r²SCAN predicts that Zr2CoCuSn2 (P3m1, #156) has a formation energy of -0.47 eV/atom.
r²SCAN gives aluminum monoxycarbide (Al2CO) (R-3m, #166) a formation energy of -1.42 eV/atom.
r²SCAN predicts that AlSnO3 (P-31m, #162) has a formation energy of -2.37 eV/atom.
r²SCAN+rVV10 gives InGaSeS (P-3m1, #164) a formation energy of -0.67 eV/atom.
GGA-PBEsol gives CuGe64 (R-3m, #166) a formation energy of 0.03 eV/atom.
In experiments on InAs (F-43m), the formation enthalpy is -58.6 kJ/mol (298 K). r²SCANh gives ZB indium arsenide a formation energy of -0.42 eV/atom.
HSE06 gives lithium tellurate (Li2TeO4) (P4122, #91) a formation energy of -1.56 eV/atom.
In the lab, MgNb2O6 (Pbcn) shows a formation enthalpy of -2576 kJ/mol (powder, DSC heat of reaction of MgO with Nb2O5). HSE06 gives magnesium niobate (MgNb2O6) (P42/mnm, #136) a formation energy of -2.80 eV/atom.
r²SCANh gives ordered Mg0.5625Cd0.4375O (P-1, #2) (non-spin-polarized) a formation energy of -2.16 eV/atom.
rev-vdW-DF2 gives CdI (P-3m1, #164) a formation energy of -0.39 eV/atom.
r²SCAN predicts that actinium oxide (Ac2O3) (P-3m1, #164) has a formation energy of -3.60 eV/atom.
r²SCANh predicts that Ti7SnNb8Sb8O48 (P1, #1) has a formation energy of -2.58 eV/atom.
r²SCAN+rVV10 predicts that TiNb3O6 (R-3, #148) has a formation energy of -2.82 eV/atom.
r²SCAN predicts that CaAg6Si2 (P4/mmm) has a formation energy of -0.15 eV/atom.
r²SCAN gives Mn2TiSe4 (Cm, #8) a formation energy of -1.05 eV/atom.
r²SCAN+rVV10 gives MnIn7As8S32 (I-4, #82) a formation energy of -0.30 eV/atom.
r²SCAN predicts that BiAsS3 (Pnma, #62) has a formation energy of -0.25 eV/atom.
r²SCAN+rVV10 gives Sr2CuO2Br (R-3m, #166) a formation energy of -2.30 eV/atom.
r²SCAN predicts that La3AgN (Cmcm, #63) has a formation energy of -0.72 eV/atom.
r²SCAN gives Sr2PdGe3 (Fmmm, #69) a formation energy of -0.75 eV/atom.
HSE06 predicts that Ba2Bi2O5 (P21/m, #11) has a formation energy of -1.93 eV/atom.
r²SCAN gives lithium orthoantimonate (Li3SbO4) (P2/c, #13) a formation energy of -2.02 eV/atom.
r²SCAN+rVV10 gives CrSbSe4 (P2/m, #10) a formation energy of -0.47 eV/atom.
r²SCANh predicts that LiTlZnS2 (I-4m2) has a formation energy of -0.97 eV/atom.
r²SCAN gives CdZr3N2 (P63/mmc) a formation energy of -1.33 eV/atom.
r²SCAN gives anti-ThCr2Si2-type Er2BiO2 a formation energy of -3.00 eV/atom.
r²SCAN predicts that Ba4Nb14O23 (Cmmm, #65) has a formation energy of -2.75 eV/atom.
GGA-PBEsol gives AgCu7P8N16 (I-4, #82) a formation energy of -0.24 eV/atom.
r²SCAN predicts that MnFeP2 (Pmc21, #26) has a formation energy of -0.50 eV/atom.
r²SCAN+rVV10 gives Cs2AgVS4 (Fddd, #70) a formation energy of -1.16 eV/atom.
r²SCAN gives Sr4Nb5O15 (C2/m, #12) a formation energy of -3.14 eV/atom.
Experimentally, BaO (NaCl type, Fm-3m) has a formation enthalpy of -553.5 kJ/mol (298 K). r²SCAN gives NiAs-type barium oxide (P63/mmc, #194) a formation energy of -2.74 eV/atom.